First-principles data

PtCo8Nb3 (P3m1, #156) | GGA-PBEsol (remark: not the ground state) | lattice constant a 4.671 Å | lattice constant c 7.650 Å
Ag2P2O7 (C2/m), neutral O vacancy (site 3 of 3), 33-atom cell, from the pure elements | GGA-PBEsol | defect formation energy 2.52 eV
Al3RuTa2 (P63/mmc, #194) | GGA-PBEsol | density of states within about 0.4 eV of the Fermi level 0.638 states/eV per atom | shear modulus (Hill average) 104.8 GPa | Young's modulus (Hill average) 265.9 GPa | elastic constant C11 317.4 GPa | elastic constant C12 119.2 GPa | elastic constant C13 132.6 GPa
Y3ScGeBiTe2 (Pm) | r2SCAN meta-GGA | density of states within about 0.4 eV of the Fermi level 0.317 states/eV per atom | shear modulus (Hill average) 39.69 GPa | Young's modulus (Hill average) 98.36 GPa | energy of mixing from Sc4GeBiTe2 and Y4GeBiTe2 in the P2/m structure 16.30 meV/atom | Poisson's ratio (Hill average) 0.239 | longitudinal speed of sound in a polycrystal 4.305 km/s
Al3In4P3As4 (Cm, #8), germanium incorporated on the aluminum sublattice (Ge(Al)) (site 2 of 3), 1 in every 9 substituted | HSE06 hybrid DFT | calculated gap between filled and empty levels 0.000 eV
FeLaF6 (Fm-3m, #225), (001) facet, d_slab = 12.8 Å | HSE06 hybrid DFT | largest spin moment on one atom 4.285 μB
InZr4Ge (P4/mcc, #124), neutral indium on the zirconium site (In(Zr)), supercell size: 24 atoms, reference: pure elements | DFT-LDA (remark: doubtful: it includes the strain energy of another functional's geometry) | defect formation energy 0.78 eV
D019 Fe3Ga (P63/mmc) | PBEsol+SOC | density of states within about 0.2 eV of the Fermi level 0.787 states/eV per atom | largest spin moment on one atom 2.135 μB | largest orbital moment on one atom, in size 0.050 μB; vs experimental value: Fe3Ga (Fm-3m): ordered moment 1.7 μB (for Fe)
AlPd2ScSr (I-4m2, #119), tin incorporated on the aluminum sublattice (Sn(Al)), 1 in every 5 substituted | HSE06 hybrid DFT | density of states within about 0.4 eV of the Fermi level 0.555 states/eV per atom
Ag2Pt3 (R-3m, #166), (10-11) facet, d_slab = 9.6 Å | r2SCAN+SOC | calculated band gap 0.00 eV
ordered Mg0.5Cd0.5Te (R3m, #160) | HSE06 hybrid DFT | lattice constant a 4.610 Å | lattice constant c 45.07 Å | density 4.708 g/cm³ | mean distance to the nearest neighbour 2.814 Å | shortest distance between two atoms 2.798 Å
Mg7TiH16 (Fm-3m) | rev-vdW-DF2 (remark: doubtful) | spin polarisation near the Fermi level 31.87 %
In3GaAl2As6 (Pm), Zn substituting for Al (site 2 of 2), 1 in 4 | r2SCAN meta-GGA | lattice constant a 7.196 Å | lattice constant b 4.145 Å | lattice constant c 10.22 Å | mean distance from the doped site to its 4 nearest neighbours 2.461 Å | change in volume per atom -0.233 %
V3Sc2O8 (C2/m, #12), (100) facet, d_slab = 9.9 Å | HSE06 hybrid DFT | ionization energy 2.51 eV
Pt2ZrMg3 (Pmc21, #26), neutral carbon interstitial defect (C(i)), supercell size: 24 atoms, reference: pure elements | HSE06 hybrid DFT (remark: doubtful: it includes the strain energy of another functional's geometry) | defect formation energy 0.86 eV
ZrLi2K2Te4 (C222, #21) | r2SCAN meta-GGA | lattice constant a 6.580 Å | lattice constant b 14.55 Å | lattice constant c 6.567 Å
LuAlH5F (I4mm) | PBEsol+D3(BJ) | mean electron mass 0.71 m_e
Li2K2SeTe (P4mm, #99), phosphorus incorporated on the tellurium sublattice (P(Te)), 1 in every 4 substituted | DFT-LDA | net spin moment of the cell 0.990 μB | largest spin moment on one atom 0.227 μB
V3O7 (Pmmn, #59), neutral vacant vanadium site (Va(V)) (7-fold site), V-rich case, periodic cell with 40 atoms | BEEF-vdW (remark: doubtful: it includes the strain energy of another functional's geometry) | defect formation energy 8.93 eV
Pb3BiRu2 (C2/m, #12) | HSE06 hybrid DFT (remark: doubtful: the cell and its end members may not have kept one structure) | energy of mixing from RuBi2 and RuPb2 in the Pnnm structure 66.32 meV/atom
MgH4O2Br2 (C2/m, #12) | GGA-PBEsol | calculated widest gap near the Fermi level 4.428 eV | calculated gap between filled and empty levels 4.428 eV
AlCuBaSi2 (I-4m2, #119) | GGA-PBEsol | volume 19.2 Å³/atom
VSe2 (P-6m2, #187), free-standing 2D crystal, 1-layer | optB88-vdW | ionization energy 5.71 eV
MoV4, (0001) slab, ~9 Å thick ({111} of the parent cubic lattice), outermost V replaced by Ti | r2SCAN+SOC | net moment 0.39 μB/atom